First-principles data

Compound, Space group, Case, experimental value, Theory, Remark, Result
NbWS3Se, "P3m1, #156", -, -, GFN1-xTB (tight binding), -, average DOS within approximately ±0.2 eV of the Fermi level 0.771 states/eV per atom
LaBiAl2O6, I-42m, -, -, revTPSS, -, formation energy -2.8 eV/atom
Nb5N6, "P63/mcm, #193", -1.6% biaxial strain in the (10-10) plane, unstrained Nb5N6 (P63/mcm): volume = 11.02 Å³/atom (diffraction), GGA-PBE, -, volume 11 A^3/atom
rock-salt MgS, Fm-3m, -, highest zone-centre phonon = 240 cm⁻¹ (infrared spectroscopy), GGA-PBEsol, without LO-TO splitting, top zone-centre optical mode 245 cm⁻¹
TaCrC2, "P4/mmm, #123", at 5 GPa, -, GGA-PBE, -, total magnetic moment per atom 0.5 μ_B/atom
ordered W0.5Mo0.5Se2, "P-6m2, #187", -3.6% biaxial strain in the (0001) plane, "W0.5Mo0.5Se2 (monolayer, P63/mmc): optical gap = 1.65 eV (monolayer, 12 K, photoluminescence)", GFN1-xTB (tight binding), doubtful: it relaxed to a cell whose proportions differ from the given one's by over 8%, theoretical bandgap energy 1.0 eV
NbBr4 (niobium(IV) bromide), "C2/m, #12", +3% biaxial strain in the (100) plane, -, PBE0, -, theoretical lowest direct band-gap energy E_dir 2.463 eV
CsKV2F8, P4/nmm, -, -, PBE+U, -, formation energy -3.2 eV/atom
Sn2GeC, "I212121, #24", -, -, GGA-PBEsol, -, longest Sn–X distance (X = first-shell neighbor) 2.760 Å
GaAlNAs, "R3m, #160", -1% uniaxial strain along [0001], -, GGA-PBE, -, volume 17 A^3/atom
SrZrSi2, "Amm2, #38", -, -, GGA-PBEsol, -, total density of states (TDOS) at E_F 0.517 states/eV per atom; average v_F 3.987 10⁵ m/s
K2TaVO6, Fm-3m, -, -, PET-OMAD-S (machine-learned potential), -, compression modulus 186 GPa
In2Ga3P3As2, "Cm, #8", -, -, PET-OMAD-S+D3(BJ) (machine-learned potential), -, G_Hill 34.44 GPa; modulus of elasticity (Hill average) 89.08 GPa; Voigt-Reuss-Hill Poisson ratio ν_VRH 0.293; Vickers hardness (empirical model) 5.201 GPa; longitudinal sound speed in the polycrystalline material 4.834 km/s; polycrystalline transverse sound velocity 2.615 km/s
InB3N2As2, "Imm2, #44", -, -, r2SCAN+D3(BJ), -, formation energy 0.2 eV/atom
AuGaPAs, R3m, -, -, GGA-PBE, -, volume 23 A^3/atom
Ti6GaAlC2, "P4/mmm, #123", -, -, PW91, doubtful: it includes the strain energy of another functional's geometry, formation energy -0.6 eV/atom
cubic SrTiO3, Pm-3m, +2.25% uniaxial strain along [111], -, rigid-ion Morse (force field), -, strain energy 5.613 meV atom⁻¹; uniaxial stress (tension positive) 6.587 GPa
ordered W0.5Mo0.5Te2, "P-6m2, #187", +3% biaxial strain in the (0001) plane, -, SCAN, -, m_h* (harmonic average over directions) 1.098 m₀
ordered GeTe0.5Se0.5, -, "2D form, -1% uniaxial strain along a shortest lattice vector", -, GGA-PBE, doubtful, electron effective mass 0.17 m₀
ordered W0.5Mo0.5, "P21/m, #11", -, -, EAM (force field), -, volume 16 A^3/atom
CoNi3B2, Fmm2, -0.75% biaxial strain in the (001) plane, -, GGA-PBE, -, total magnetic moment per atom 0.1 μ_B/atom
Ni4TiGeO8, "F-43m, #216", -, -, GGA-PBE, -, total magnetic moment per atom 0.6 μ_B/atom
Pb3S2Se, I4/mmm, +1.5% uniaxial strain along [001], -, r²SCAN, -, volume 28 A^3/atom
YSiGeNbO8, I-4m2, -, -, GGA-PBEsol, -, volume 11 A^3/atom